Computed values

crystal	space group	system	measured	method	remark	result
Cu2NiCl6	C2/m	-	-	r2SCAN+U	-	atomic volume 21.9 Å³/atom
SrLaFeReO6	#123	-	-	r2SCAN+U	-	max. atomic moment 3.85 μB; saturation magnetization 0.00 T; E(lowest non-FM order) − E(FM) -324 meV per magnetic atom
Mo2O3 (molybdenum(III) oxide)	#167	(11-23) face	-	r2SCAN	-	surface energy σ 2.16 J m⁻²
BiB3O6	C2	temperature: 300	-	HSE06	-	lattice thermal conductivity along the most conductive direction at room temperature from the Boltzmann transport equation with HSE06 6.60 W/mK; average isotopically pure lattice thermal conductivity at room temperature (BTE, HSE06) 3.80 W/mK; 4-phonon scattering normalised by total scattering for heat-transporting modes at room temperature (phonon Boltzmann equation, HSE06 hybrid DFT) 29.0 %; phonon mean free path at which the normalized cumulative κL reaches 0.5 (BTE with HSE06, T = 300 K) 9.6 nm; HSE06 lattice thermal conductivity in the a direction at room temperature from the phonon BTE 6.35 W/mK; HSE06-BTE κl ∥ b at room temperature 3.23 W/mK
Co2Ni	#63	-	-	r2SCAN	-	G 104 GPa; E-modulus 270 GPa
Mg4TaN4	#2	-	-	r2SCAN	-	net magnetic moment μ 0.00 μB per atom
NaFeCuAsTe	P3m1	-	-	r2SCAN	-	D_calc 5.27 g cm⁻³; E_compound − E_competing phases 85 meV/atom; cohesive energy 3.28 eV per atom
Cu2RuO3	P1	-	-	r2SCAN	-	atomic volume 11.6 Å³/atom
Be4AlO4N	#166	-	-	r2SCAN	-	D_calc 3.22 g cm⁻³; E_compound − E_competing phases 77 meV/atom; cohesive energy 6.13 eV per atom
Sc2GaO4	P21/c	-	-	r2SCAN	-	atomic volume 12.9 Å³/atom
Nb3Mn3ZnSi2	#174	-	-	r2SCAN	-	E_compound − E_competing phases 45 meV/atom
SbSeI (antimony selenoiodide)	#62	-	-	diffusion Monte Carlo on cohesion (with LDA's fixed nodes, against r2SCAN+rVV10)	-	diffusion Monte Carlo correction to the cohesive energy -0.16 eV per atom
Mg11Ni2Mn7Ge10O40	#166	-	-	r2SCAN+U	-	G 92 GPa; E-modulus 235 GPa
Ba2Sb2Te3	#166	-	-	HSE06	without spin-orbit coupling	calculated Eg 0.00 eV
NaMoO2	#166	-	-	r2SCAN+U	-	net magnetization per magnetic atom after relaxation of the spin directions 0.00 μB
Ba2Zn3Se5	Cm	-	-	r2SCAN	-	D_calc 5.33 g cm⁻³; E_compound − E_competing phases 76 meV/atom; cohesive energy 3.51 eV per atom
MgHfAl	#74	-	-	r2SCAN	-	net magnetic moment μ 0.00 μB per atom
NaFe21O32	#5	transition: Curie	-	r2SCAN linear response, Monte Carlo	-	TC (linear response) 944 K
Ti2TaC	#194	-	-	r2SCAN	-	E_f -0.45 eV per atom
ZrMoO5	#85	-	-	r2SCAN+rVV10	-	E_f -2.74 eV per atom
Cs3LiSr6Si16	I-42d	(112) surface	-	r2SCAN	-	surface energy σ 0.44 J m⁻²
ScAl2N3	#156	-	-	r2SCAN	-	D_calc 3.61 g cm⁻³; cohesive energy 5.99 eV per atom; density of states at the Fermi energy 0.14 per eV per atom
RbBe2(BO3)F2 (RBBF)	#155	-	-	r2SCAN	-	D_calc 2.96 g cm⁻³; E_compound − E_competing phases -31 meV/atom; cohesive energy 5.80 eV per atom
YRuO4(O2)Cl	#10	-	-	r2SCAN+rVV10	-	atomic volume 17.1 Å³/atom
half-Heusler ScNiSb	#216	-	band gap = 0.38 eV (Arrhenius fit of resistivity)	r2SCAN	-	calculated Eg 0.36 eV
GaSi2Sb	R-3m	-	-	r2SCAN+rVV10	-	D_calc 4.29 g cm⁻³; E_compound − E_competing phases 144 meV/atom; cohesive energy 3.82 eV per atom; density of states at the Fermi energy 0.04 per eV per atom
AcFe4Al8	#139	-	-	r2SCAN	-	G 75 GPa; E-modulus 180 GPa
CaNF	#2	-	-	r2SCAN	-	max. atomic moment 0.29 μB; saturation magnetization 0.00 T
La5AsP3	#8	-	-	HSE06	-	D_calc 5.21 g cm⁻³; E_compound − E_competing phases 25 meV/atom
CsVN2(111) surface	#227	-	-	r2SCAN+rVV10	-	E_vac − E_VBM 2.67 eV
La2V2Ge3	#10	-	-	r2SCAN	-	E_f -0.66 eV per atom
Hg2GeSiAs4	#82	-	-	G₀W₀@HSE06 with spin-orbit coupling	-	E_inv (G0W0, negative for inverted bands) -0.01 eV; G0W0 class margin 0.01 eV; lasting inversion energy from one-shot GW -0.01 eV